With vdW-DF2, we obtain for MoSTe (Pnma) a calculated widest gap near the Fermi level of 0.794 eV and a calculated gap between filled and empty levels of 0.794 eV.

Calculations on Cu2HfBr6 (R-3) with LDA yield a calculated widest gap near the Fermi level of 1.470 eV and a calculated gap between filled and empty levels of 1.470 eV.

Calculations on an antimony substitutional on selenium (Sb_Se) (next to 4 Hg) in ordered Mg0.25Hg0.75Se0.5Te0.5 (Pmm2) (1 out of 8) with HSE06 yield a calculated widest gap near the Fermi level of 0.227 eV and a calculated gap between filled and empty levels of 0.000 eV.

Calculations on ordered Mg0.4Cd0.6S0.6Se0.4 (Cm) with r²SCAN+D4 yield a calculated widest gap near the Fermi level of 1.461 eV and a calculated gap between filled and empty levels of 1.461 eV.

With RS-DDH, we obtain for an arsenic substitutional on bismuth (As_Bi) (site 1 of 2) in Sr2Bi2O7 (Imma) (1 out of 8) a calculated widest gap near the Fermi level of 2.084 eV and a calculated gap between filled and empty levels of 2.084 eV.

Calculations on GaAl6P7 (R3) with WC yield a calculated widest gap near the Fermi level of 1.465 eV and a calculated gap between filled and empty levels of 1.465 eV.

Calculations on a sodium substitutional on aluminum (Na_Al) in CaTi2O4-type MgAl2O4 (25% Na substitution) with HSE06 yield a calculated widest gap near the Fermi level of 4.422 eV, a calculated gap between filled and empty levels of 0.000 eV, a net spin moment of the cell of 2 μB and a largest spin moment on one atom of 0.663 μB.

Experimentally, NaNbO3 (Pbcm) has a band gap of 3.4 eV (photoconductivity). Calculations on N-phase NaNbO3 with TPSSh yield a calculated widest gap near the Fermi level of 3.659 eV and a calculated gap between filled and empty levels of 3.659 eV.

Calculations on Fr2NiCl6 (Fm-3m) with DD-r²SCANH yield a calculated widest gap near the Fermi level of 3.393 eV and a calculated gap between filled and empty levels of 3.393 eV.

Calculations on BaPbTi2O6 (Amm2) with ωB97X yield a calculated widest gap near the Fermi level of 7.856 eV and a calculated gap between filled and empty levels of 7.856 eV.

Calculations on an indium substitutional on mercury (In_Hg) (site 3 of 3) in ordered Cd0.5Hg0.375Zn0.125S (Pm) (16.7% In substitution) with MS-PBEl yield a calculated widest gap near the Fermi level of 0.735 eV and a calculated gap between filled and empty levels of 0.000 eV.

With HSE06, we obtain for a cadmium substitutional on aluminum (Cd_Al) (site 1 of 2) in In2Ga2Al3Sb7 (Imm2) (1 out of 6) a calculated widest gap near the Fermi level of 0.715 eV and a calculated gap between filled and empty levels of 0.000 eV.

Calculations on Cl substituting for F in LuF3 (Pm-3m) (1 in 24) with HSE06 yield a calculated widest gap near the Fermi level of 7.411 eV and a calculated gap between filled and empty levels of 7.411 eV.

Measurements on undoped LiMgN (alloy, Fm-3m) find a band gap of 3.2 eV (photoacoustic spectroscopy). Calculations on a lead substitutional on lithium (Pb_Li) in LiMgN (F-43m) (1 out of 16) with HSE06 (remark: doubtful) yield a calculated widest gap near the Fermi level of 1.512 eV, a net spin moment of the cell of 0.249 μB and a largest spin moment on one atom of 0.031 μB.

Experimentally, undoped MgSiO3 (enstatite, Pbca) has a band gap of 8.8 eV (300 K, normal-incidence specular reflectance). With LDA, we obtain for a sulfur substitutional on oxygen (S_O) (site 1 of 4) in MgSiO3 (Imm2) (1 out of 18) a calculated widest gap near the Fermi level of 3.051 eV and a calculated gap between filled and empty levels of 3.051 eV.

Calculations on a neutral missing manganese atom (V_Mn) in Ba3Mn2WO9 (P-3m1) (30 atoms per supercell) with HSE06 (remark: doubtful) yield a calculated widest gap near the Fermi level of 0.897 eV.

Calculations on Se substituting for Sb in ThRhSb (F-43m) (1 in 8) with HLE16 yield a calculated widest gap near the Fermi level of 0.519 eV and a calculated gap between filled and empty levels of 0.000 eV.

With DD-r²SCANH, we obtain for a selenium substitutional on tellurium (Se_Te) (site 2 of 2) in SrAl2Te4 (Cccm) (1 out of 24) a calculated widest gap near the Fermi level of 2.779 eV and a calculated gap between filled and empty levels of 2.779 eV.

With CAM-B3LYP, we obtain for ordered AgInS0.5Te1.5 (C2) a calculated widest gap near the Fermi level of 3.478 eV and a calculated gap between filled and empty levels of 3.478 eV.

Calculations on In2Al5P4Sb3 (Cm) with LDA yield a calculated widest gap near the Fermi level of 0.479 eV and a calculated gap between filled and empty levels of 0.479 eV.

Calculations on a tin substitutional on bismuth (Sn_Bi) in LuBi2O4At (P4/mmm) (1 out of 8) with HSE06 yield a calculated widest gap near the Fermi level of 0.994 eV and a calculated gap between filled and empty levels of 0.000 eV.

As measured, undoped ZnTiO3 (R-3) has a band gap of 3.06 eV. Calculations on a magnesium substitutional on titanium (Mg_Ti) in LiNbO3-type ZnTiO3 (25% Mg substitution) with TM yield a calculated widest gap near the Fermi level of 2.695 eV and a calculated gap between filled and empty levels of 0.097 eV.

In the lab, undoped BN (3-layer polytype, R3m) shows an optical gap of 5.95 eV (8 K, micro-photoluminescence). With HSE06, we obtain for O substituting for N in r-BN (R3m) (1 in 32) a calculated widest gap near the Fermi level of 5.044 eV and a calculated gap between filled and empty levels of 0.000 eV.

Calculations on Sc substituting for La (7-fold site) in La5YO9 (P31m) (1 in 10) with evGW0@r²SCAN yield a calculated widest gap near the Fermi level of 5.737 eV and a calculated gap between filled and empty levels of 5.737 eV.

Calculations on ordered Cd0.75Zn0.25Se0.5Te0.5 (Amm2) with HSE06 yield a calculated widest gap near the Fermi level of 1.318 eV and a calculated gap between filled and empty levels of 1.318 eV.

With r2SCAN, we obtain for a sheet of ScOBr a calculated widest gap near the Fermi level of 3.728 eV and a calculated gap between filled and empty levels of 3.728 eV.

With TASK, we obtain for an indium substitutional on zinc (In_Zn) (site 1 of 2) in ordered Hg0.25Zn0.75S (Pmn2_1) (1 out of 12) a calculated widest gap near the Fermi level of 2.287 eV and a calculated gap between filled and empty levels of 0.000 eV.

Calculations on neutral antisite indium on the zinc sublattice (In_Zn) in ZnInNO (Pca2_1) (32 atoms per supercell) with HSE06 yield a calculated widest gap near the Fermi level of 1.019 eV and a calculated gap between filled and empty levels of 0.000 eV.

When undoped PbSe0.5Te0.5 (alloy, Fm-3m) is measured, the band gap is 0.3 eV (300 K, optical gap). Calculations on a bromine substitutional on tellurium (Br_Te) (site 2 of 3) in ordered PbSe0.5Te0.5 (Pm) (1 out of 6) with HSE06 yield a calculated widest gap near the Fermi level of 0.748 eV and a calculated gap between filled and empty levels of 0.000 eV.

As measured, undoped CdSe (phase not stated) has a band gap of 1.8 eV (300 K, direct; wurtzite or zinc blende not distinguished). Calculations on a sodium substitutional on cadmium (Na_Cd) in CdSe (Fm-3m) (1 out of 16) with r2SCAN yield a calculated widest gap near the Fermi level of 0.236 eV and a calculated gap between filled and empty levels of 0.000 eV.

With r²SCANh, we obtain for LiMgFeO3 (C2) a calculated widest gap near the Fermi level of 2.939 eV, a calculated gap between filled and empty levels of 2.939 eV and a largest spin moment on one atom of 4.101 μB.

Calculations on a neutral missing selenium atom (V_Se) (next to 1 Pt and 2 Te) in a sheet of PtTeSe4 (36 atoms per supercell) with HSE06 yield a calculated widest gap near the Fermi level of 1.174 eV and a calculated gap between filled and empty levels of 1.174 eV.